Computed values

| formula | space group | system | functional | atomic volume [A^3/atom] | experiment |
|---|---|---|---|---|---|
| ZrGe | Pnma | at 2 GPa | optB86b-vdW | 19 | - |
| SrBaNa₂B₂O₆ | Cm | biaxially strained by +1% in the (100) plane | PET-OMAD-S (machine-learned potential) | 13 | - |
| Ba₄As₂S | Fd3̄m | - | HSE06 | 44 | - |
| silver gallium arsenide Ag₅GaAs | P4/mmm | - | rVV10 | 20 | - |
| PbSnPd₄YMg | C2/m | at p = 10 GPa | PET-OMat-S (machine-learned potential) | 18 | - |
| aluminum oxide Al₂O₃ | P6₃/mmc | - | r2SCAN | 9 | Al2O3 (R-3c): volume 8.53 Å³/atom (diffraction) |
| TiTaFeCo intermetallic | F4̄3m | biaxially strained by -1% in the (001) plane | EAM (force field) | 14 | - |
| BiBaSeS | R3m | - | r2SCAN | 30 | - |
| cobalt zinc tin germanide Co₂Zn₂SnGe | Amm2 | - | PBEsol | 15 | - |
| ordered ZrSe₁.₅Te₀.₅ | C2/m | uniaxially strained by +1.5% along [010] | HSE06+D3 | 28 | - |
| GaBAs₂ | Pmc2₁ | - | vdW-DF3-opt2 | 18 | - |
| TiCu₂Ga₅ intermetallic | I4/mmm | - | r2SCAN | 14 | - |
| Zr3O | R-3c | +1.5% uniaxial strain along [11-20] | r2SCAN | 18 | unstrained Zr3O (R-3c): volume 17.83 Å³/atom (diffraction) |
| Li₆PO₅Br | F4̄3m | - | r2SCAN | 11 | - |
| MgCu2TiO4 | I-4 | - | r2SCAN | 12 | - |
| Au4CuBi4 | I-42m | at 2 GPa | r2SCAN+D3(BJ)+SOC | 23 | - |
| C₇H₄I₂O | P2₁ | - | vdW-DF3-opt1 | 14 | - |
| GeSb₂SeTe₃ | Pm | biaxially strained by -1% in the (001) plane | rev-vdW-DF2 | 30 | - |
| lanthanum tantalum germanide LaTa₂Ge₂ | I4/mmm | biaxially strained by -1.5% in the (100) plane | r2SCAN | 20 | - |
| ordered Ta₀.₅Nb₀.₅Al₃ | Cmmm | - | r2SCAN | 16 | - |
| C12H4P2Se2 | P-1 | at 6 GPa | PET-MAD-S 1.6+D3(BJ) (machine-learned potential) | 11 | - |
| AlSiSb | P3m1 | biaxially strained by -3% in the (112̄0) plane | r2SCAN | 25 | - |
| silver lead vanadium oxide Ag₂PbVO₄ | P6̄m2 | - | PBEsol | 16 | - |
| ordered Cs₀.₅Na₀.₅Br | P4/nmm | - | PBEsol+D3(BJ) | 35 | - |